Calculated properties

With PW91, we obtain for the (100) ordered In0.5Ga0.5As surface [Pmn21, #31] (8.3 Å thick) an ionization potential of 4.99 eV. Calculations on SnSi3Ge2N8 [Pm, #6] with MACE-MPA-0+D3(BJ) (machine-learned potential) yield a vL (polycrystal) of 7.534 km s⁻¹, a transverse sound velocity vt of the polycrystalline aggregate of 4.063 km s⁻¹ and a Debye temperature ΘD from the average sound velocity of 591.1 K. Calculations on Sn2Ge7Si3 [P3m1, #156] with SevenNet-l3i5 (machine-learned potential) yield a stiffness matrix element C44 of 23.85 GPa, a νH of 0.302 and an empirically predicted hardness HV of 3.954 GPa. Experimentally, KCl (Fm-3m) has a volume of 31.08 Å³/atom (298 K, diffraction). Calculations on potassium chloride [Pm-3m, #221] with GGA-PBE yield a volume per atom of 28.2 A^3/atom. In experiments on bulk AlAs (F-43m), the smallest direct gap is 3.0 eV (298 K). Calculations on the (10-10) WZ aluminum arsenide surface (3.5 Å thick) with PBE+D3(BJ) yield a theoretical minimum direct band gap of 2.378 eV. Calculations on Bi4Sb4SeS5Te6 [Pm] with PET-OMAD-S+D3(BJ) (machine-learned potential) yield a VRH shear modulus G of 22.24 GPa, an E_VRH of 57.77 GPa, a largest normal-mode wavenumber at the simulation cell's Brillouin-zone center of 248.6 cm-1, a mixing energy relative to Bi2Sb2S3Te3 and Bi2Sb2Se3Te3 in the R3m structure of 2.464 meV/atom and a νH of 0.299. Calculations on the Sb_{S} defect (site 6 of 10) in a sheet of Hf2ZrNb2S10 (5% Sb doping) with DFT-LDA yield a mean density of states in a window of roughly ±0.4 eV centred on EF of 0.307 states/eV per atom. With GGA-PBE, we obtain for the (11-20) SnGe4SeTe4 surface [R3m, #160] (6.3 Å thick) (remark: doubtful: it includes the strain energy of another functional's geometry) a γ_surf of 0.34 J/m2. Experiment gives TiNiSi (Pnma) a volume of 13.19 Å³/atom (diffraction). Calculations on orthorhombic TiNiSi [Pnma] with GGA-PBEsol yield a volume per atom of 12.8 A^3/atom. Calculations on the (001) CoCu2 surface [I4/mmm, #139] (16.5 Å thick) with GGA-PBEsol yield a mean nearest-neighbour (NN) spacing of 2.449 angstrom, a film thickness t from the outermost nuclear positions of 14.61 angstrom and a min. internuclear distance of 2.449 angstrom. With WC, we obtain for MnPdNi6 [P4/mmm] a mean density of states in a window of roughly ±0.4 eV centred on EF of 1.481 states/eV per atom, a spin polarization around the Fermi energy of -17.14 % and a max. atomic spin moment ms of 2.888 μ_B. Calculations on a freestanding sheet of BiSbI6 [P312, #149] (2 monolayers) with DFT-LDA yield a CBM depth below vacuum of 4.33 eV.